Crystal & Symmetry & System & Theory & Remark & Result & observed \\
\hline
monoclinic TiZrCa$_{2}$O$_{6}$ & No. 12 & lattice fixed to that of Sr$_{2}$ZrTiO$_{6}$ & r²SCAN0 & - & theoretical minimum direct band gap 5.344 eV & - \\
tetragonal Al$_{3}$CuRhPt & No. 139 & - & HSE06 hybrid DFT & - & volume per atom 14 Å³ per atom & - \\
monoclinic ZnCdMg$_{2}$S$_{4}$ & No. 8 & - & DFT (PBEsol) & - & bulk modulus B 62 GPa & - \\
tetragonal titanium(IV) telluride & No. 139 & - & HSE06 hybrid DFT & - & DOS near E$_{F}$ (about ±0.2 eV) 0.340 states/eV per atom; spin polarization ratio near the Fermi energy 67.19 %; largest local spin magnetic moment μ$_{spin}$ 1.506 μ_B & - \\
orthorhombic NiHf$_{2}$Si$_{2}$ & No. 71 & - & r2SCAN meta-GGA & - & crystal density 10.17 g/cc; mean nearest-neighbour (NN) spacing 2.476 Å; a-axis length 3.651 Å; unit cell dimension b 5.187 Å; length of lattice vector c 8.139 Å; average Ni-site bond length (4 nearest neighbors) 2.290 Å & - \\
cubic MoBaO$_{3}$ & - & -1% uniaxial deformation along [001] & r2SCAN meta-GGA & - & crystal density 7.115 g/cc; mean nearest-neighbour (NN) spacing 2.179 Å; shortest bond length from Ba to its first coordination sphere 2.846 Å; longest Ba–neighbour distance in the first coordination sphere 2.865 Å; average Poisson strain 0.331 % & unstrained MoBaO3 (perovskite type, Pm-3m): density = 7.079 g/cm³ (X-ray cell volume) \\
Ba4AsP & P4/mmm & - & HSE06 hybrid DFT & - & volume per atom 39 Å³ per atom & - \\
tolovkite (IrSbS) & No. 198 & - & LAK & - & theoretical bandgap 1.9 eV & - \\
monoclinic LiKRbAs & No. 11 & - & DFT (PBEsol) & - & volume per atom 31 Å³ per atom & - \\
HfSiSe4 & I41/amd & - & r2SCAN meta-GGA & - & crystal density 5.886 g/cc; mean nearest-neighbour (NN) spacing 2.349 Å; a-axis length 8.672 Å; length of lattice vector c 7.840 Å; first-shell ⟨d⟩ at the Se site 2.265 Å & - \\
La2YRu3Si6 & C2/m & - & DFT (PBEsol) & - & E$_{form}$ -0.8 eV atom⁻¹ & - \\
rhombohedral Al$_{2}$Hf$_{3}$B$_{4}$ & No. 155 & -0.8% uniaxial deformation along [1-100] & r2SCAN meta-GGA & - & frequency of the lowest Γ-point optical mode (negative values denote imaginary frequencies) 114.8 cm^-1 & - \\
zinc orthosilicate-V & - & - & r²SCANh & - & theoretical minimum direct band gap 4.106 eV & Zn2SiO4 (willemite, R-3): band gap = 5.4 eV \\
BaCu2Sb2 & P4/nmm & - & r2SCAN meta-GGA & - & E$_{form}$ -0.6 eV atom⁻¹ & - \\
tetragonal In$_{2}$Pt$_{2}$AgCd & No. 115 & - & DFT (PBEsol) & - & theoretical bandgap 0.0 eV & - \\
cubic GaZr$_{6}$Sb & No. 200 & lattice fixed to that of Ta$_{6}$GaSb & LAK & - & DOS near E$_{F}$ (about ±0.2 eV) 1.159 states/eV per atom & - \\
LuNbSi & P4/nmm & - & HISS & without LO-TO splitting & highest optical phonon frequency at Γ 334 cm^-1 & - \\
trigonal Sb$_{3}$AlN$_{3}$P & No. 156 & - & r2SCAN meta-GGA & doubtful: two programs disagree under PBEsol & crystal density 4.607 g/cc; mean nearest-neighbour (NN) spacing 2.163 Å; a-axis length 3.332 Å; length of lattice vector c 17.44 Å & - \\
full-Heusler Rh$_{2}$MnSb & No. 225 & - & r2SCAN meta-GGA & - & volume per atom 15 Å³ per atom & - \\
orthorhombic Pb$_{4}$SnSi$_{3}$ & No. 38 & - & HSE06 hybrid DFT & - & theoretical bandgap 0.0 eV & - \\
hexagonal-diamond Ge & P63/mmc & +2.4% biaxial strain in the (11-20) plane & DFT (PBEsol) & - & volume per atom 24 Å³ per atom & unstrained Ge (Fd-3m): volume = 22.63 Å³/atom (298 K, diffraction) \\
Nb2Pd3 & Immm & -3% uniaxial strain along [010] & DFT (PBEsol) & - & frequency of the lowest Γ-point optical mode (negative values denote imaginary frequencies) 97.87 cm^-1 & - \\
cubic metallic silver & No. 225 & -0.75% (110) biaxial strain & DFT (PBEsol) & - & DOS near E$_{F}$ (about ±0.2 eV) 0.261 states/eV per atom; mean magnitude of the group velocity on the Fermi surface 14.22 10⁵ m/s; orientationally averaged unscreened plasma frequency 9.226 eV; direction-averaged ρλ 8.337 10⁻¹⁶ Ω m²; E$_{strain}$ 0.894 meV per atom; average in-plane normal stress (+ tensile, − compressive) -1.365 GPa & unstrained Ag (Fm-3m): plasma energy = 9.2 eV (optical constants) \\
tetragonal GaCdZn$_{2}$Sr & No. 107 & - & DFT (PBEsol) & - & (ρλ)_ab 11.79 10⁻¹⁶ Ω m²; out-of-plane (c-axis) ρλ product 13.31 10⁻¹⁶ Ω m²; ν$_{VRH}$ 0.313; v$_{L}$ (polycrystal) 3.710 km s⁻¹; polycrystalline transverse sound velocity 1.935 km s⁻¹; θ$_{D}$ from the mean sound velocity 232.7 K & - \\